Computed values

SbSeBr in Pnma, No. 62 / r²SCAN+D4 / volume per atom 29.4 A^3/atom
cubic perovskite CuLaO₃, double counting: following, kelvin: 600 / r²SCAN+DMFT at 600 K, paramagnetic / Eg (DMFT, paramagnetic) 0.0 eV
Li2ZnSnTe4 in I-4, interstitial H / r²SCAN+rVV10, against HSE06's band edges / donor ionization energy 0.61 eV / defect acceptor level above the valence band edge 1.18 eV / energy separation between the deepest defect level and the nearest band edge 0.61 eV / defect formation energy of interstitial hydrogen in the +1 charge state for EF at the top of the valence band 0.84 eV
GaSc₂Te in P6₃/mmc, No. 194 / DFT-r2SCAN / shear modulus of elasticity 35 GPa / E 89 GPa
Li12Ge2S5 in R-3m / DFT-HSE06 / calculated band gap 1.45 eV
Ta4Nb2PdTe in Cmcm / DFT-PBEsol / volume per atom 18.9 A^3/atom
Na₈As₂S in C2/m, No. 12 / DFT-HSE06 / calculated minimum direct energy gap 0.92 eV
MnCd5In in P1 / DFT-r2SCAN / density ρ 8.22 g/cc / energy relative to competing phases 62 meV/atom / cohesive energy per atom 1.52 eV per atom / D(EF) 0.37 per eV per atom
(10-11)-oriented Mn₄Si₃P surface in R3, No. 146, slab: large / RPBE / energy of hydrogen adsorption with the revised Perdew–Burke–Ernzerhof (RPBE) functional -0.12 eV / energy of nitrogen adsorption with the revised Perdew–Burke–Ernzerhof (RPBE) functional 0.20 eV / ΔE_H* − ΔE_N* (RPBE) -0.33 eV
Ta₃Hf₅Sc₂C₁₀ in R-3m, No. 166 / DFT-r2SCAN / magnetic moment per atom 0.00 μ_B/atom
Zn8SnS8Cl4 in P-42m / r²SCAN+rVV10 / ΔHf -1.02 eV per atom
Ga7AlSb8 in F-43m, interstitial H / r²SCAN+rVV10, against HSE06's band edges / energy separation between the deepest defect level and the nearest band edge 0.32 eV / donor ionization energy 0.61 eV / defect acceptor level above the valence band edge 0.32 eV / defect formation energy of interstitial hydrogen in the +1 charge state for EF at the top of the valence band 1.70 eV
SnGe₄O₉ in C2, No. 5 / DFT-r2SCAN / magnetic moment per atom 0.00 μ_B/atom
FeWSi in F-43m, No. 216 / DFT-r2SCAN / magnetic moment per atom 0.00 μ_B/atom
Cs2PtBr2Cl4 in I4/mmm / HSEsol / volume per atom 31.0 A^3/atom
Hf3Ge in I-4, (130) surface / DFT-r2SCAN / workfunction 3.61 eV
(10-1)-oriented Ga₂ZnTeS₃ surface in P1, No. 1 / DFT-r2SCAN (remark: may be polar) / specific surface energy 0.49 J m⁻²
(10-10)-oriented Nb₃SeS₃ surface in P6₃/m, No. 176 / r²SCAN+rVV10 / specific surface energy 0.86 J m⁻²
LaCa₂SbO₆ in P2₁/c, No. 14 / r²SCANh / ΔHf -2.86 eV per atom
VCu₃O₄ in P-43n, No. 218 / DFT-r2SCAN / calculated minimum direct energy gap 0.56 eV; vs experiment: VCu3O4 (I-42m): optical gap = 1.17 eV (roughly, at an unstated temperature, by diffuse reflectance, on a powder)
(001)-oriented Pt₂Sm₅Sb surface in I4/mcm, No. 140 / DFT-r2SCAN / workfunction 3.60 eV
Ba3GeTe5 in I4/mcm / DFT-HSE06 / calculated band gap 0.39 eV
La₂O₄ in C2/m, No. 12 / DFT-HSE06 / calculated minimum direct energy gap 5.43 eV / calculated band gap including spin-orbit coupling 5.29 eV
(110)-oriented half-Heusler SnIrTa surface / r²SCAN+rVV10 / workfunction 4.60 eV